## monoclinic Sr4AsSe2I (P2/m, monoclinic)
PBEsol results
K_0: 39 GPa

## orthorhombic RhAsO4 (Cmmm, orthorhombic)
HSE06 results
V/N: 9.7 Å³ per atom

## hexagonal Mg3AlB8 (P6/mmm, hexagonal)
MACE-MPA-0 (machine-learned potential) results
K_0: 185 GPa

## hexagonal KTlSi (P-6m2, hexagonal)
GAM results
enthalpy of formation: 0.33 eV/atom

## rhombohedral Zn5SSe3Te (R3m, rhombohedral)
r2SCAN+rVV10 results
computed band gap: 0.83 eV

## tetragonal Ta4Nb2Mo3W3 (I4/mmm, tetragonal)
r²SCAN results
mean density of states in a window of roughly ±0.4 eV centred on E_F: 0.732 states/eV per atom
maximum zone-centre phonon frequency ω_max of the modelled cell: 248.3 cm⁻¹
excess enthalpy over a mechanical mixture of P4/mmm Ta2NbMo3 and P4/mmm Ta2NbW3: 1.522 meV/atom

## tetragonal nickel germanide (P4/nmm, tetragonal)
r2SCAN+rVV10 results
V/N: 12.8 Å³ per atom
measured: NiGe (Pnma): volume = 13.40 Å³/atom (diffraction)

## tetragonal Cu2InGaS4 (I-4, tetragonal), +5.4% shear, axes [001] and [110]
r2SCAN+D3(BJ)-ATM results
E(ε) − E(0): 8.115 meV/atom
τ: 2.445 GPa